Al3AsSb2 (P3m1), +3% uniaxial strain along [0001] | WC (remark: doubtful: the gap is so narrow that the bands may be inverted) | mean electron effective mass 0.08 m_e
zinc-blende BN, (111) biaxial strain, ε = +1% | GW (G0W0 from PBE) | computed band gap 6.00 eV; vs experiment: unstrained BN (cubic, F-43m): band gap 6.4 eV
Nb, at p = 6 GPa | WC | density of states within about 0.2 eV of the Fermi level 1.450 states/eV per atom | mean Fermi velocity 5.840 10⁵ m/s | Drude plasma energy (mean over directions) 9.672 eV | resistivity times mean free path, ρλ (mean over directions) 3.749 10⁻¹⁶ Ω m²; vs experiment: Nb (Im-3m) at ambient pressure: plasma energy 7.21 eV (from infrared Drude fit, optical), product of resistivity and mean free path 3.72 10⁻¹⁶ Ω m² (the material constant of Mayadas et al.)
TiTaMoAl₅ (P4/mmm, #123) | PET-OMAD-S (machine-learned potential) | lowest optical phonon at the zone centre (negative if imaginary) 121.7 cm⁻¹
Mo3ZrN4 (P-6m2) | SevenNet-0 (machine-learned potential) | shear modulus (Hill average) 53.05 GPa | Young's modulus (Hill average) 150.2 GPa | elastic constant C11 339.4 GPa | elastic constant C12 256.7 GPa | elastic constant C13 262.8 GPa | elastic constant C33 442.3 GPa
Li4HI3 (Pm-3m) | PBEsol | hole mass (harmonic mean over directions) 1.213 m_e | shear modulus (Hill average) 15.81 GPa | Young's modulus (Hill average) 38.51 GPa | highest zone-centre vibration of the computed cell 338.2 cm⁻¹ | Poisson's ratio (Hill average) 0.218 | longitudinal speed of sound in a polycrystal 3.458 km/s
CaMg₂As₂ (P3̄m1, #164), at p = 2 GPa | PBEsol (remark: without LO-TO splitting) | highest zone-center phonon frequency 290 cm-1
alpha′-Ag₃In (Pm3̄m, #221) | PBEsol | phonon-limited resistivity at 300 K 5.1 μΩ cm
Ca₂N (R3̄m, #166), (0001) biaxial strain, ε = +1.5% | PBEsol | volume 23.8 Å³/atom; vs experiment: unstrained Ca2N (R-3m): volume 24.02 Å³/atom (298 K, diffraction)
SrAlSiH (P3m1, #156) | PBEsol | lattice constant a 4.203 Å | lattice constant c 4.799 Å | density 3.250 g/cm³ | mean distance to the nearest neighbour 2.114 Å | mean distance from Sr to its 3 nearest neighbours 2.467 Å; vs experiment: a = 4.214, c = 4.952 Å (powder)
Hf₂TiC₃ (P3̄m1, #164) | PET-MAD-S 1.6 (machine-learned potential) | bulk modulus 222 GPa
Mg₄SnSi (P4/mmm, #123) | PBEsol | volume 23.2 Å³/atom
SbAlP₂ (P3m1, #156) | PET-OMAD-S (machine-learned potential) (remark: doubtful: the cell is unstable against strain in DFT) | elastic constant C11 88.08 GPa | elastic constant C12 32.82 GPa | elastic constant C13 17.72 GPa | elastic constant C33 32.27 GPa | elastic constant C44 -43.19 GPa
tetragonal LaOCl (P4/nmm) | r2SCAN | lattice constant a 4.114 Å | lattice constant c 6.939 Å | density 5.382 g/cm³ | mean distance to the nearest neighbour 2.648 Å; vs experiment: a = 4.12, c = 6.882 Å (298 K, X-ray powder diffraction), density 5.41 g/cm³ (PbFCl type, X-ray density from lattice constants, X-ray diffraction)
Ga₂AlP₃ (I4̄m2, #119) | PET-OMAD-S (machine-learned potential) | bulk modulus 80 GPa
LiIrAl₂ (Fm3̄m, #225) | LDA | volume 13.2 Å³/atom; vs experiment: volume 13.54 Å³/atom (diffraction)
MgAg (Pm-3m), on the lattice of YAg | LDA (VWN) | density of states within about 0.2 eV of the Fermi level 0.334 states/eV per atom | mean Fermi velocity 12.78 10⁵ m/s
InAuPdAg (P3m1, #156) | PBE | density of states within about 0.2 eV of the Fermi level 0.312 states/eV per atom | mean Fermi velocity 8.418 10⁵ m/s
Hf₂Pd (I4/mmm, #139), (001) biaxial strain, ε = +1% | PBEsol | lattice constant a 3.292 Å | lattice constant c 10.49 Å | density 13.53 g/cm³ | mean distance to the nearest neighbour 2.857 Å | shortest distance from Pd to its first shell of neighbours 2.857 Å | longest distance from Pd to its first shell of neighbours 2.857 Å; vs experiment: unstrained Hf2Pd (C11b, I4/mmm): a = 3.251, c = 11.061 Å
In₂BP₂As (I4̄m2, #119) | PBEsol | density 5.013 g/cm³ | mean distance to the nearest neighbour 2.332 Å | lattice constant a 3.791 Å | lattice constant c 17.39 Å | mean distance from the B site to its 4 nearest neighbours 2.144 Å
InGaP2 (R-3m) | r2SCAN | density of states within about 0.2 eV of the Fermi level 0.508 states/eV per atom | mean Fermi velocity 6.895 10⁵ m/s | Drude plasma energy (mean over directions) 6.689 eV | Drude plasma energy (in the basal plane) 6.669 eV | Drude plasma energy (along c) 6.728 eV | resistivity times mean free path, ρλ (mean over directions) 9.415 10⁻¹⁶ Ω m²
B2NP (P3m1) | PET-OMAD-S (machine-learned potential) | volume 8.7 Å³/atom
VTaNb₂C₄ (I4̄m2, #119), with the lattice vectors of HfTaNb₂C₄ | r2SCAN | density of states within about 0.2 eV of the Fermi level 0.476 states/eV per atom
NiCu₂Zn (P4/mmm, #123) | MS2 | density of states within about 0.2 eV of the Fermi level 0.266 states/eV per atom | mean Fermi velocity 6.817 10⁵ m/s